We ran MACE-MPA-0 (machine-learned potential) on BaLaZn3In [P3m1] and found that its ΘD (elastic) is 207.8 K. When Mg2Cd3SeTe4 [R3m] is calculated with GGA-PBEsol, the ΘD (elastic) is 170.9 K. When C1 Hf2 N3 Ti2 [No. 47] is calculated with GGA-PBEsol, the ΘD (elastic) is 654.3 K. When As1 In3 P1 Sb1 [No. 8] is calculated with GGA-PBEsol, the ΘD (elastic) is 235.2 K. We ran GGA-PBEsol on As4 Mo1 Ta2 W1 [No. 38] and found that its ΘD (elastic) is 408.5 K. We ran GGA-PBEsol on strontium disilicide [No. 194] and found that its ΘD (elastic) is 328.1 K. As measured, SrSi2 (P4332) has a Debye temperature of 380 K (polycrystal, from elastic constants, quoted from Hashimoto et al.). When Ba4Mg4Cu3Ag [I4mm] is calculated with PET-MAD-S 1.6 (machine-learned potential), the ΘD (elastic) is 183.7 K. We ran GGA-PBEsol on Ba2 O8 Sr1 V2 [No. 166] and found that its ΘD (elastic) is 345.4 K. When Ga5N4P [Imm2] is calculated with GFN1-xTB (tight binding), the ΘD (elastic) is 417.9 K. When Ge1 N4 Sc2 Zn1 [No. 6] is calculated with GGA-PBEsol, the ΘD (elastic) is 469.7 K. We ran GGA-PBEsol on ScInN2 [C2/m] and found that its ΘD (elastic) is 606.5 K. When Al3 Cu1 P2 Se2 [No. 115] is calculated with GGA-PBEsol, the ΘD (elastic) is 379.6 K.